formula; symmetry; case; method; remark; result; measured
β-dimolybdenum nitride; -; -; r2SCAN+D4; -; "C33 432 GPa; C44 48.7 GPa; C66 165 GPa"; -
rock-salt LiCl; Fm-3m; -; r2SCAN+rVV10; -; "P-wave velocity 5.76 km/s; vT 3.46 km/s; Debye temp. 448 K"; longitudinal speed of sound = 5.17 km/s (rock salt, 300 K, Hill average of single-crystal constants, ultrasonic pulse), transverse speed of sound = 3.06 km/s (at 298 K), Debye temperature = 420 K
CsCl-type LuPd; Pm-3m; -; r²SCAN; -; a 3.423 Å; a = 3.415 Å (diffraction)
AlB2-type vanadium diboride; P6/mmm; -; r²SCAN; -; "a 2.989 Å; lattice parameter c 3.020 Å"; a = 3.006, c = 3.056 Å
vacancy-ordered double perovskite rubidium hexabromostannate; -; cell and ions relaxed in r2SCAN+rVV10; r2SCAN with spin-orbit coupling; -; calculated minimum vertical gap between the valence and conduction bands 1.49 eV; -
antifluorite diberyllium boride; -; -; rVV10; -; bulk modulus K 147 GPa; bulk modulus = 124 GPa (298 K, adiabatic)
zirconium triselenide; P2₁/m; -; HSE; -; volume 26 Å^3/atom; volume = 23.74 Å³/atom (diffraction)
δ′-LiAl3; Pm-3m; -; MS2; -; a 3.989 Å; a = 4.01 Å (δ' (L1_2), precipitate in Al-Li alloys)
A15 IrNb₃; -; -; BEEF-vdW; -; enthalpy of formation -0.4 eV atom⁻¹; -
CeNaP₂Se₆; P2₁/c; -; r2SCAN0; -; total magnetic moment per atom 0.1 μB per atom; -
MnWO4; P2/c; -; PBE+U; without LO-TO splitting; top zone-centre optical mode 850 cm^-1; "highest zone-centre phonon = 885 cm⁻¹ (wolframite, 298 K, highest Raman-active mode, Ag; infrared modes not listed, Raman spectroscopy)"
indium(I) iodide; Cmcm; -; LAK; -; enthalpy of formation -0.7 eV atom⁻¹; formation enthalpy = -116.3 kJ/mol (298 K)
KP₃Si₂; C2/c; -; rVV10; -; volume 23 Å^3/atom; volume = 22.44 Å³/atom (296 K, diffraction)
tetragonal barium peroxide; I4/mmm; -; r2SCAN+rVV10; -; enthalpy of formation -2.2 eV atom⁻¹; formation enthalpy = -634.3 kJ/mol (single crystal, 298 K)
cubic perovskite potassium tantalate; -; -; HSE; -; a 3.982 Å; a = 3.99 Å (cubic perovskite)
monoclinic copper germanium sulfide; -; -; r2SCAN0; -; bulk modulus K 79 GPa; -
O3-LiO₂V; -; -; BLYP; -; spin moment at the V site 1.29 μB; -
uranium trisilicide; Pm-3m; -; r2SCAN+D3; -; a 4.000 Å; a = 4.03 Å (cubic, X-ray diffraction)
C15 YFe2; Fd-3m; -; r²SCAN; -; "spin moment at the Y site 0.56 μB; spin moment at the Fe site 2.58 μB"; ordered moment = 1.77 μB (MgCu2 type, for Fe)
Ba₂GaSe₄; P2₁/c; cell and ions relaxed in r2SCAN+rVV10; G0W0 from r2SCAN, plus r2SCAN's shift by spin-orbit coupling; -; calculated energy gap 2.5 eV; band gap = 1.63 eV (UV/vis/NIR diffuse reflectance)
Na2Ti6O13; C2/m; -; MS2; -; enthalpy of formation -3.0 eV atom⁻¹; formation enthalpy = -6320 kJ/mol (powder, 298.15 K, hydrofluoric acid solution calorimetry)
orthorhombic zinc monoantimonide; Pbca; -; GGA-PBE; -; volume 25 Å^3/atom; volume = 24.41 Å³/atom (diffraction)
rutile TiO2; P42/mnm; on the r2SCAN structure; PBE0; -; calculated energy gap 4.1 eV; band gap = 3.03 eV (rutile)
Cs2AgBiBr6; Fm-3m; -; LAK; -; enthalpy of formation -1.3 eV atom⁻¹; -